First-principles data

CaO2 (Immm) by vdW-DF3-opt1 -> V/N 12.5 Å^3/atom
MgIn2HfO6 (R3), -4.5% uniaxial strain along [11-20], other dimensions held by SevenNet-l3i5 (machine-learned potential) (remark: without LO-TO splitting) -> maximum zone-center phonon frequency (no LO-TO splitting) 678 cm-1
trigonal BiSrAsO6 (P312) by r²SCAN (remark: without LO-TO splitting) -> maximum zone-center phonon frequency (no LO-TO splitting) 662 cm-1
tetragonal Ni2RuW (P4/mmm) by PBEsol+DMFT -> highest long-lived on-site d-electron moment in the paramagnetic (PM) phase 0.067 μ_B, highest instantaneous on-site magnetic moment of the d electrons 1.498 μ_B, effective mass enhancement 1.199
tetragonal In2CuNb (P4/mmm) by GGA-PBEsol (remark: without LO-TO splitting) -> maximum zone-center phonon frequency (no LO-TO splitting) 230 cm-1
monoclinic V2MgCl6 (C2/m) by rVV10 (remark: not the ground state) -> shear modulus (VRH average) 14.76 GPa, Hill-averaged Young's modulus 37.57 GPa, maximum site-projected spin moment 2.581 μ_B, Poisson's ratio (Hill) 0.273
rhombohedral Ga7AlAs7Bi (R3m) by GGA-PBEsol -> C44 31.02 GPa, Poisson's ratio (Hill) 0.273, polycrystalline longitudinal elastic wave velocity vl 4.483 km/s, S-wave velocity of the polycrystalline material 2.503 km/s, Debye temperature from elastic wave velocities 288.7 K
monoclinic AuAs3O8 (C2/m) by SevenNet-0 (machine-learned potential) -> V/N 15.3 Å^3/atom
monoclinic SnKHI2 (P21/m) by HSE -> calculated lowest direct band-gap energy E_dir 3.024 eV
tetragonal ZnAu2Pt (P4/mmm) by AM05 -> mean density of states in a window of roughly ±0.2 eV centred on EF 0.166 states/eV per atom, average band velocity magnitude at EF 7.710 10⁵ m/s
triclinic MgCaLi2Br4Cl2 (P1), uniaxial strain ∥ [010]: -1% by r²SCAN -> static k value 8.5
trigonal Mg2K2Si2O7 (P-31m) by TM -> V/N 11.3 Å^3/atom
SrCa2NAs (P4/mmm) by WC (remark: doubtful: the gap is so narrow that the bands may be inverted) -> electron band mass 0.12 m_e
triclinic HgMn3Te4 (P1), uniaxial strain ∥ [010]: -1.5% by HSE12s -> maximum site-projected spin moment 4.715 μ_B, total energy per atom referenced to zero strain 1.129 meV atom⁻¹, longitudinal stress in uniaxial tension (+) or compression (−) -0.706 GPa
polar orthorhombic hafnium dioxide (Pca21), [100], [010] shear strain component = +3.6% by HSEsol -> calculated lowest direct band-gap energy E_dir 6.124 eV; vs experiment: unstrained HfO2 (monoclinic, P21/c): smallest direct gap 5.61 eV (powder, 300 K, diffuse reflectance)
rhombohedral Ga7P3As2Sb2 (R3m) by GGA-PBEsol -> C44 35.98 GPa, Poisson's ratio (Hill) 0.247, Vickers hardness HV from an empirical formula 6.185 GPa, polycrystalline longitudinal elastic wave velocity vl 4.941 km/s, S-wave velocity of the polycrystalline material 2.864 km/s, Debye temperature from elastic wave velocities 332.1 K
hexagonal Ta2W3C5 (P-6m2) by vdW-DF2 -> mean density of states in a window of roughly ±0.2 eV centred on EF 0.464 states/eV per atom
Ni2CrS4 (I-42m) by r²SCAN (remark: doubtful: it includes the strain energy of another functional's geometry) -> formation energy from the elements -0.53 eV per atom
hexagonal cuprous cyanide (CuCN) (P6mm) by HSE06+D3 -> density 2.753 g/cc, average nearest-neighbor distance ⟨dNN⟩ 1.378 Å, lattice constant a 3.602 Å, cell parameter along the c axis 4.808 Å, avg. NN distance at the Cu site (2 neighbors) 1.825 Å; vs experiment: CuCN (monoclinic): density 2.9 g/cm³
cubic Ni7Mn (Fm-3m) by MEAM (force field) -> V/N 11.1 Å^3/atom
orthorhombic ordered In0.2Al0.8Sb0.2As0.8 (Imm2), +1.5% biaxial strain in (001), no Poisson relaxation by PET-OMat-S (machine-learned potential) -> total energy per atom referenced to zero strain 4.671 meV atom⁻¹, average in-plane stress (tensile positive) 1.864 GPa
SrRh2As2 (I4/mmm), +1.2% uniaxial strain along [001] by GGA-PBEsol (remark: without LO-TO splitting) -> maximum zone-center phonon frequency (no LO-TO splitting) 252 cm-1
Cs2Na2HgAs2 (R-3m) by HSE -> formation energy from the elements -0.43 eV per atom
tetragonal InNaSiO4 (I-4) by SevenNet-l3i5+D3(BJ) (machine-learned potential) (remark: without LO-TO splitting) -> maximum zone-center phonon frequency (no LO-TO splitting) 860 cm-1
Mg2Y3In (P-3m1) by optB86b-vdW -> V/N 26.3 Å^3/atom
TiMoS2Se2 (P-6m2) by r2SCAN+rVV10 -> lowest zone-center optical phonon frequency (negative if imaginary) 28.42 cm-1
tetragonal PtV7 (I4/mmm) by r²SCAN (remark: without LO-TO splitting) -> maximum zone-center phonon frequency (no LO-TO splitting) 322 cm-1
trigonal ZnLiKTe2 (P3m1) by mBJ+SOC -> calculated VBM–CBM gap 1.67 eV
orthorhombic CdCu2SiSe4 (Pmn21), uniaxial strain ∥ [100]: -1% by HSE (remark: without LO-TO splitting) -> maximum zone-center phonon frequency (no LO-TO splitting) 430 cm-1
trigonal VTiTa3N5 (P3m1) by HSE -> calculated VBM–CBM gap 0.00 eV
trigonal Co2CaAs2 (P-3m1) by r²SCAN -> formation energy from the elements -0.51 eV per atom
orthorhombic cadmium(II) sulfide (CdS) (Pmmn) by PET-OMat-S (machine-learned potential) -> V/N 28.7 Å^3/atom; vs experiment: CdS (F-43m): volume 24.81 Å³/atom (diffraction)